Compound & Space group & Case & Theory & Remark & Result & expt. \\
\hline
monoclinic Sc2InGaO6 & Cm & - & PBEsol & - & cell parameter a 11.37 angstrom; unit-cell parameter b 3.146 angstrom; c lattice constant 6.826 angstrom; ρ 5.225 g/cc; mean nearest-neighbour (NN) spacing 1.994 angstrom; β (conventional cell) 105.3 ° & - \\
Ta & Im-3m & - & PBEsol & - & cell parameter a 3.284 angstrom & a = 3.306 Å (bcc, 293 K) \\
alpha-beryllium bromide & - & - & r2SCAN+D3(BJ) & - & cell parameter a 5.512 angstrom; unit-cell parameter b 10.40 angstrom; c lattice constant 5.526 angstrom; ρ 3.539 g/cc; mean nearest-neighbour (NN) spacing 2.189 angstrom & a = 5.569, b = 10.405, c = 5.543 Å (diffraction, on the paper's own axes), density 3.465 g/cm³ (orthorhombic, 298 K) \\
monoclinic Sn5Si7 & Cm & under biaxial strain of +1% in the (001) plane & r²SCAN & - & cell parameter a 18.42 angstrom; unit-cell parameter b 4.200 angstrom; c lattice constant 8.338 angstrom; ρ 4.182 g/cc; mean nearest-neighbour (NN) spacing 2.493 angstrom; shortest Si–X distance (X in the first shell) 2.371 angstrom & - \\
hexagonal Y2CdSe4 & P-6m2 & - & PBEsol & - & cell parameter a 4.814 angstrom; c lattice constant 11.17 angstrom; ρ 4.490 g/cc; mean nearest-neighbour (NN) spacing 2.683 angstrom & - \\
rocksalt lithium hydride & - & ε_[111] = -1%, uniaxial & PBE & - & cell parameter a 3.989 angstrom; ρ 0.832 g/cc; mean nearest-neighbour (NN) spacing 1.995 angstrom; shortest H–X distance (X in the first shell) 1.995 angstrom; longest H–neighbour distance in the first coordination sphere 1.995 angstrom; mean transverse strain ε_trans 0.045 % & unstrained LiH (Fm-3m): a = 4.083 Å (298 K, X-ray diffraction); unstrained LiH (rock-salt, Fm-3m): density 0.77 g/cm³ \\
T2-MgAl2C2 & P-3m1 & - & PBE & - & cell parameter a 3.390 angstrom; c lattice constant 5.820 angstrom; ρ 2.933 g/cc; mean nearest-neighbour (NN) spacing 2.111 angstrom & a = 3.377, c = 5.817 Å (298 K, diffraction) \\
orthorhombic Rh2Sn & Pnma & ε_[010] = -1%, uniaxial & r²SCAN & - & cell parameter a 5.577 angstrom; unit-cell parameter b 4.185 angstrom; c lattice constant 8.100 angstrom; ρ 11.40 g/cc; mean nearest-neighbour (NN) spacing 2.660 angstrom; shortest Sn–X distance (X in the first shell) 2.651 angstrom & Rh2Sn (Pnma): a = 5.52, b = 4.221, c = 8.209 Å (diffraction, on the paper's own axes) \\
tetragonal La2Bi & I4/mmm & under biaxial strain of +0.75% in the (001) plane & PBEsol & - & cell parameter a 4.659 angstrom; c lattice constant 18.24 angstrom; ρ 8.166 g/cc; mean nearest-neighbour (NN) spacing 3.326 angstrom; shortest Bi–X distance (X in the first shell) 3.342 angstrom; longest Bi–neighbour distance in the first coordination sphere 3.434 angstrom & - \\
rhombohedral Ag2TaNbO6 & R-3 & ε_[0001] = +1%, uniaxial & PBEsol & - & cell parameter a 5.450 angstrom; c lattice constant 13.96 angstrom; ρ 8.122 g/cc; mean nearest-neighbour (NN) spacing 2.063 angstrom; shortest Ag–X distance (X in the first shell) 2.344 angstrom; longest Ag–neighbour distance in the first coordination sphere 2.344 angstrom & - \\
monoclinic Co2SnPO7 & Cm & - & PBE+U & - & cell parameter a 6.632 angstrom; unit-cell parameter b 8.069 angstrom; c lattice constant 5.419 angstrom; β (conventional cell) 108.9 ° & - \\
trigonal ordered W0.5Mo0.5N & P-3m1 & ε_[0001] = -1.5%, uniaxial & PBE & - & cell parameter a 2.864 angstrom; c lattice constant 5.653 angstrom; ρ 12.73 g/cc; mean nearest-neighbour (NN) spacing 2.172 angstrom; shortest N–X distance (X in the first shell) 2.169 angstrom; longest N–neighbour distance in the first coordination sphere 2.182 angstrom & - \\
trigonal Ag7In3 & P3m1 & ε_[0001] = -0.8%, uniaxial & PBE & doubtful: the k-mesh, or the interpolation on it, may be too coarse & cell parameter a 3.061 angstrom; c lattice constant 24.94 angstrom; ρ 9.025 g/cc; mean nearest-neighbour (NN) spacing 2.955 angstrom; shortest In–X distance (X in the first shell) 3.031 angstrom; longest In–neighbour distance in the first coordination sphere 3.727 angstrom & - \\
orthorhombic NaScHf2O6 & Pmm2 & under 1.5 GPa pressure & PBEsol & - & cell parameter a 3.964 angstrom; unit-cell parameter b 8.129 angstrom; c lattice constant 4.111 angstrom; ρ 6.529 g/cc; mean nearest-neighbour (NN) spacing 2.065 angstrom; longest Hf–neighbour distance in the first coordination sphere 2.149 angstrom & - \\
monoclinic Nb2TiRe & P2/m & under biaxial strain of -1.2% in the (001) plane & PBEsol & - & cell parameter a 2.773 angstrom; unit-cell parameter b 4.461 angstrom; c lattice constant 5.282 angstrom; ρ 10.88 g/cc; mean nearest-neighbour (NN) spacing 2.724 angstrom; shortest Ti–X distance (X in the first shell) 2.730 angstrom & - \\
rhombohedral CrPC & R-3m & - & rev-vdW-DF2 & - & cell parameter a 2.633 angstrom; c lattice constant 32.63 angstrom; ρ 4.831 g/cc; mean nearest-neighbour (NN) spacing 2.062 angstrom; shortest C–X distance (X in the first shell) 1.581 angstrom; longest C–neighbour distance in the first coordination sphere 1.581 angstrom & - \\